Simulation summary

When RaSr2TeO6 in R3m, No. 160 is calculated with an optimally tuned hybrid (PBE-based), the tuned share of exact exchange at short range is 25.7 % and the spread of the Wannier function that it's tuned on is 1.70 Å². When TeO3 (tellurium trioxide) in R-3c, No. 167 is calculated with diffusion Monte Carlo on cohesion (with LDA's fixed nodes, against r2SCAN+rVV10), the correction by diffusion Monte Carlo to the cohesive energy is -0.50 eV per atom. We ran GW (G₀W₀@r2SCAN) on PbFCl-type lanthanum fluorosulfide and found that its theoretical band gap is 3.1 eV. Experimentally, it has a band gap of 2.8 eV (optical absorption edge). When BeB2O4 in P21/m, No. 11 is calculated with GGA-PBE, the formation energy is -2.5 eV per atom. We ran r²SCAN on Gd2MgAu2 in P4/mbm, No. 127 and found that its volume is 24 Å³ per atom. We ran r²SCAN on SrCuF6 in R-3m, No. 166 and found that its density is 4.49 g/cm³, its energy above competing phases is -4 meV/atom, its cohesive energy is 3.80 eV/atom and its states at Fermi level is 0.32 per eV per atom. When K2CrAs2 in Cmcm, No. 63 is calculated with r²SCAN, the largest atomic moment is 3.31 μB, the magnetisation is 0.00 T and the lead of parallel spins over the best other order is -173.5 meV per magnetic atom. When BiSI (bismuth sulfoiodide) in F-43m, No. 216 is calculated with r2SCAN+rVV10, the formation energy is -0.5 eV per atom. Experimentally, BiSI (Pnma) has a formation enthalpy of -116.3 kJ/mol (powder, 298 K, decomposition pressure measurements). When PbSnS2 in Pmc21 is calculated with HSEsol, the theoretical band gap is 1.0 eV. Measurements on PbSnS2 (Pnma) find an optical gap of 1.05 eV. We ran r2SCAN+rVV10 on CuMgScS3 in P63mc, No. 186 and found that its volume is 18 Å³ per atom. When MnTaWO6 in P42nm, No. 102 is calculated with GGA-PBE, the net magnetic moment is 0.0 μB per atom. We ran r²SCAN on CaGd2TlN in P4/mmm and found that its shear modulus is 60 GPa and its Young's modulus is 143 GPa.